Calculated properties

La2NiTiO6 (space group R-3) by r2SCAN+U => atomic volume 12 A^3/atom
hexagonal Hf2InP (space group P63/mmc) by r2SCAN+rVV10 => atomic volume 20 A^3/atom
monoclinic BaBiPt2Sn (space group P21/m) by r2SCAN meta-GGA => atomic volume 25 A^3/atom
tetragonal Al4Ga4Mn4Y (space group I4/mmm) by r2SCAN meta-GGA => atomic volume 16 A^3/atom
tetragonal Mg2Sc2Ti (space group I4/mmm) by r2SCAN meta-GGA => atomic volume 22 A^3/atom
Sn5Te6 (space group R-3m) by HSE06 hybrid DFT => atomic volume 32 A^3/atom
C15 Co2Nb (space group Fd-3m) by r2SCAN meta-GGA => atomic volume 13 A^3/atom [expt.: volume = 12.95 Å³/atom (diffraction)]
half-Heusler RhSbTh by HSE06 hybrid DFT => atomic volume 25 A^3/atom
Cu2ZnSnS4 (space group Pc) by r2SCAN meta-GGA => atomic volume 20 A^3/atom [expt.: Cu2ZnSnS4 (I-4): volume = 20.02 Å³/atom (293 K, diffraction)]
tetragonal K2MgSiTe4 (space group I-42m) by HSE06 hybrid DFT => atomic volume 34 A^3/atom
rhombohedral N3Y4 (space group R-3m) by r2SCAN meta-GGA => atomic volume 17 A^3/atom
MgRu2Sb (space group Fm-3m) by r2SCAN meta-GGA => atomic volume 15 A^3/atom
orthorhombic IrMgY (space group Pnma) by r2SCAN meta-GGA => atomic volume 20 A^3/atom
cubic BiNiSe (space group F-43m) by r2SCAN+rVV10 => atomic volume 21 A^3/atom
Ag2CuP4O12 (space group C2/c) by r2SCAN+U => atomic volume 13 A^3/atom
WRu7 (space group P-6m2) by r2SCAN meta-GGA => atomic volume 14 A^3/atom
tetragonal BaP2Pd2 (space group I4/mmm) by r2SCAN meta-GGA => atomic volume 19 A^3/atom
rhombohedral Pt3S2 (space group R32) by r2SCAN meta-GGA => atomic volume 17 A^3/atom
tetragonal Ag2MgS4Sn (space group P-42m) by r2SCAN+rVV10 => atomic volume 24 A^3/atom
Mg3CdS4 (space group Pmn21) by HSE06 hybrid DFT => atomic volume 23 A^3/atom
Ni4Ga3Si (space group R3) by r2SCAN meta-GGA => atomic volume 12 A^3/atom
cubic CeSn3 (space group Pm-3m) by r2SCAN meta-GGA => atomic volume 27 A^3/atom [expt.: volume = 26.14 Å³/atom (diffraction)]
cubic CuIn4 (space group Im-3m) by r2SCAN+rVV10 => atomic volume 24 A^3/atom
TaW2 (space group Fmmm) by r2SCAN+rVV10 => atomic volume 16 A^3/atom
rhombohedral Ba2Hf7O16 (space group R-3) by HSE06 hybrid DFT => atomic volume 13 A^3/atom
monoclinic S2Y (space group P21/c) by HSE06 hybrid DFT => atomic volume 20 A^3/atom
Hf4BN2 (space group Cmcm) by r2SCAN meta-GGA => atomic volume 14 A^3/atom
tetragonal FeGe3Pr (space group I4mm) by r2SCAN meta-GGA => atomic volume 19 A^3/atom
tetragonal AsFe2 (space group P4/nmm) by r2SCAN meta-GGA => atomic volume 14 A^3/atom [expt.: volume = 13.10 Å³/atom (diffraction)]
AgSbSe (space group Pnma) by r2SCAN meta-GGA => atomic volume 30 A^3/atom
Li2Mg3Si2 (space group R3m) by r2SCAN meta-GGA => atomic volume 18 A^3/atom
K2Nb3Cl9 (space group C2/m) by HSE06 hybrid DFT => atomic volume 27 A^3/atom